Simulation summary

Q: What does HSE give for weberite-type O7TaY3 (space group No. 20)?
A: The calculated band gap is 5.17 eV.

In the lab, ScAlO3 (Pnma) shows a volume of 9.30 Å³/atom (283 K, diffraction).
Task: estimate the r2SCAN, at 300 K with vibrations result for the scandium aluminum oxide ScAlO3 (space group No. 60).
Answer: volume at 300 K with vibrations by r2SCAN 12.22 Å³ per atom

Q: What does GGA-PBEsol give for the zinc cobalt sulfide ZnCoS2 (space group No. 115)?
A: The density is 4.47 g/cm³ and the energy above competing phases is 226 meV/atom.

Q: What does GGA-PBEsol give for Cs2Rb4O (space group I41/acd)?
A: The density is 2.32 g/cm³ and the states at Fermi level is 0.57 per eV per atom.

Task: estimate the Boltzmann equation in PET-MAD, on a structure that the potential relaxed and DFT didn't result for LaN4O2P2Sc (space group No. 15) (temperature: 300).
Answer: mean lattice thermal conductivity at 300 K by the Boltzmann equation in a learned potential 7.77 W/(m K), lattice thermal conductivity in its best direction at 300 K by the Boltzmann equation in a learned potential 11.05 W/(m K), lattice thermal conductivity in its worst direction at 300 K by the Boltzmann equation in a learned potential 5.10 W/(m K), ratio of the best direction's lattice thermal conductivity to the worst's at 300 K by the Boltzmann equation in a learned potential 2.17, mean lattice thermal conductivity with one isotope of each element at 300 K by the Boltzmann equation in a learned potential 7.78 W/(m K) and mean width of the phonons, as a share of their frequency, at 300 K by the Boltzmann equation in a learned potential 1.15 %

Q: What does r2SCAN+rVV10 give for BeIrSbTe2 (space group No. 29)?
A: The net magnetic moment is 0.00 μB/atom.

Q: What does r2SCAN, for the best-conducting or the mean polarisation give for LiIn2 intermetallic (space group No. 71)?
A: The energy of the lowest plasmon for the best-conducting or the mean polarisation is 11.20 eV.

Q: What does Boltzmann equation in the hybrid HSE06 give for the potassium vanadium oxide K3VO4 (space group No. 62) (temperature: 300)?
A: The mean width of the phonons, as a share of their frequency, at 300 K by the Boltzmann equation in HSE06 is 19.04 %.

Task: estimate the r²SCAN result for MgO8P2Ti (11-2) (space group No. 12).
Answer: surface energy 0.63 J/m2

Q: What does r²SCAN give for the (001) surface of Cu2ZnSiSe3S (space group Cm)?
A: The surface energy is 0.41 J/m2.

When Cu3P (P63cm) is measured, the density is 7.15 g/cm³.
Q: What does r2SCAN+rVV10 give for the copper phosphide Cu3P (space group No. 185)?
A: The density is 7.58 g/cm³, the energy above competing phases is 43 meV/atom, the cohesive energy is 4.03 eV/atom and the states at Fermi level is 0.08 per eV per atom.

Q: What does HSE give for the magnesium tin tantalum oxide Mg2SnTa2O9 (space group No. 15)?
A: The calculated least direct gap is 4.23 eV, the calculated band gap with spin-orbit coupling is 4.07 eV, the density is 6.95 g/cm³ and the energy above competing phases is 78 meV/atom.

Task: estimate the HSE result for F3InNTa (space group No. 36).
Answer: static dielectric constant 18.2

Q: What does HSE give for Fe3Ru3Al4Si6 (space group P-4n2) (temperature: 300)?
A: The lattice thermal conductivity in its best direction at 300 K by the Boltzmann equation in HSE06 is 8.73 W/(m K), the mean lattice thermal conductivity with one isotope of each element at 300 K by the Boltzmann equation in HSE06 is 8.47 W/(m K), the share of the heat-carrying phonons' scattering that is by four-phonon collisions at 300 K by the Boltzmann equation in HSE06 is 3.5 %, the free path beyond which half of the heat is carried at 300 K by the Boltzmann equation in HSE06 is 73.4 nm, the lattice thermal conductivity along a at 300 K by the Boltzmann equation in HSE06 is 8.73 W/(m K) and the lattice thermal conductivity along b at 300 K by the Boltzmann equation in HSE06 is 8.73 W/(m K).

Q: What does r2SCAN+rVV10 give for CsGe2I5 (space group No. 12)?
A: The lowest optical vibration is 25 cm⁻¹, the highest vibration at Γ, with the longitudinal shift is 195 cm⁻¹ and the frequency of Cs in step with its own copies is 38 cm⁻¹.

Task: estimate the r²SCAN result for O4SeZr (space group No. 62).
Answer: static dielectric constant 12.9

Q: What does HSE give for the strontium lanthanum aluminum oxide SrLaAlO4 (space group No. 107)?
A: The formation energy is -3.26 eV/atom.

Q: What does r2SCAN, from the optical spectrum give for Li3In7 intermetallic (space group No. 186)?
A: The plasma energy of the free electrons is 5.09 eV.

Q: What does r²SCAN give for the cesium niobium oxide CsNbO3 (space group No. 114)?
A: The formation energy is -2.62 eV/atom.

Task: estimate the r2SCAN+rVV10 result for CdGa2SnP4 (space group I-4).
Answer: formation energy -0.32 eV/atom

Task: estimate the HSE result for the zinc beryllium selenide ZnBeSe2 (space group No. 122).
Answer: calculated least direct gap 3.60 eV, density 4.86 g/cm³ and energy above competing phases 13 meV/atom

When CsVO3 (Pbcm) is measured, the optical gap is 3.37 eV (powder, indirect, Tauc plot).
Q: What does DD-r2SCANH with spin-orbit coupling give for the cesium vanadium oxide CsVO3 (space group No. 57)?
A: The calculated band gap is 6.44 eV.

Q: What does r²SCAN give for ordered Cu2Te2.5Se0.5 (space group No. 59)?
A: The net magnetic moment is 0.00 μB/atom.

Q: What does r²SCAN give for ordered MoGe0.5Si0.5 (11-20) (space group No. 187)?
A: The surface energy is 2.17 J/m2.

Task: estimate the r2SCAN+U result for TlCuF6 (space group R-3).
Answer: calculated band gap 2.23 eV

Task: estimate the r2SCAN+rVV10 result for the lead indium sulfide PbIn2S4 (space group No. 62).
Answer: shear modulus 29 GPa and Young's modulus 77 GPa

Q: What does r²SCAN give for the cesium yttrium bismuth telluride Cs2YBiTe (space group No. 57)?
A: The net magnetic moment is 0.00 μB/atom.

Q: What does HSE give for Ca4F6O2 (space group No. 12)?
A: The calculated band gap is 5.92 eV.

Task: estimate the r²SCAN result for a (110)-oriented surface of zinc gallium tin nitride ZnGa2SnN4 (space group No. 121).
Answer: surface energy 1.84 J/m2

Task: estimate the Boltzmann equation in PET-MAD, on a structure that the potential relaxed and DFT didn't result for ordered Mg0.375Zn0.625O (space group No. 26) (temperature: 300).
Answer: mean lattice thermal conductivity at 300 K by the Boltzmann equation in a learned potential 19.72 W/(m K), lattice thermal conductivity in its best direction at 300 K by the Boltzmann equation in a learned potential 26.74 W/(m K), lattice thermal conductivity in its worst direction at 300 K by the Boltzmann equation in a learned potential 13.01 W/(m K), ratio of the best direction's lattice thermal conductivity to the worst's at 300 K by the Boltzmann equation in a learned potential 2.06, mean lattice thermal conductivity with one isotope of each element at 300 K by the Boltzmann equation in a learned potential 21.13 W/(m K) and mean width of the phonons, as a share of their frequency, at 300 K by the Boltzmann equation in a learned potential 0.69 %

Q: What does r²SCAN give for Rb2Ag5Au5 intermetallic (space group No. 47)?
A: The net magnetic moment is 0.00 μB/atom.

Q: What does HSE give for the sodium lithium yttrium phosphide NaLi2YP2 (space group No. 164)?
A: The least vertical distance from the electrons' band to the next, near its edge, in HSE06, up to 5 eV is 2.00 eV and the limited density-of-states mass of the electrons in HSE06 is 1.26 mₑ.